Simulation summary

## Ag3CeBi2 (P-3m1)
PBEsol results
crystallographic density Dx: 10.38 g/cm3
average distance from each atom to its closest neighbor: 2.939 angstrom
cell parameter a: 4.720 angstrom
lattice constant c: 7.314 angstrom
average distance from the Ag site to its first coordination shell: 3.022 angstrom

## zinc-blende cadmium(II) telluride, -0.8% strain applied along the [110] axis
HSE06 results
crystallographic density Dx: 5.654 g/cm3
average distance from each atom to its closest neighbor: 2.838 angstrom
shortest center-to-vertex distance in the Te coordination polyhedron: 2.838 angstrom
maximum distance from Te to its first-shell neighbors: 2.841 angstrom
avg. transverse strain εT: 0.260 %
measured: unstrained CdTe (cubic, F-43m): density 5.87 g/cm³ (300 K)

## CdSiO3 (Ibam)
RS-DDH results
computed Eg: 5.7 eV
measured: CdSiO3 (P21/c): band gap 5.1 eV (powder, 10 K, synchrotron UV-VUV luminescence excitation edge)

## monoclinic In2BiSbTe6 (Cm), shear strain of +4.5% between the [100] and [010] directions
LDA results
remark: doubtful: the k-mesh, or the interpolation on it, may be too coarse
density of states N(E) averaged over approximately EF ± 0.2 eV: 0.124 states/eV per atom

## monoclinic SnMgCu2SSe3 (Cm)
r²SCAN+rVV10 results
volume: 23 Å³ per atom

## tetragonal Li2KPS4 (I-42m)
AK13 results
harmonic mean of the directional hole effective masses: 1.771 m0

## monoclinic ScYGeO5 (C2/c)
r²SCAN results
E_form: -3.1 eV per atom

## cubic SnNi4SiO8 (F-43m), under 4 GPa pressure
rigid-ion Morse (force field) results
remark: without LO-TO splitting
highest phonon wavenumber at q = 0 (without LO–TO splitting): 947 cm⁻¹

## 3R-molybdenum(IV) selenide (R3m), +2.4% biaxial strain parallel to (0001), zero out-of-plane strain
rev-vdW-DF2 results
computed Eg: 0.7 eV
measured: MoSe2 (R3m): optical gap 1.54 eV (nanostructure, 1 layer, photoluminescence)

## cubic aluminum monophosphide, [111] axis strained by +3.6%, remaining dimensions unchanged
r²SCAN+D3(BJ)-ATM results
static k value: 10
measured: unstrained AlP (zincblende, F-43m): static permittivity 9.8 (298 K)

## B2 RuSc
PBEsol results
volume: 16 Å³ per atom
measured: volume 16.43 Å³/atom (diffraction)

## rhombohedral Al5Ga2P4Sb3 (R3m), biaxially strained by +4.5% in the (11-20) plane
r²SCAN+rVV10 results
E_strained − E_unstrained: 43.34 meV per atom
mean biaxial stress (tension positive): 6.119 GPa

## orthorhombic Ta2Ba2O7 (Imma)
r²SCAN+D3(BJ)-ATM results
remark: without LO-TO splitting
highest phonon wavenumber at q = 0 (without LO–TO splitting): 853 cm⁻¹

## scheelite-type YVO4 (I41/a)
SevenNet-0 (machine-learned potential) results
min. optical phonon freq. at Γ (imag. as negative): 132.7 cm⁻¹

## orthorhombic Mg3ZnSeS3 (Pmm2)
PBEsol results
E_form: -1.2 eV per atom

## FrCdCl3 (Pm-3m)
LAK results
E_form: -1.9 eV per atom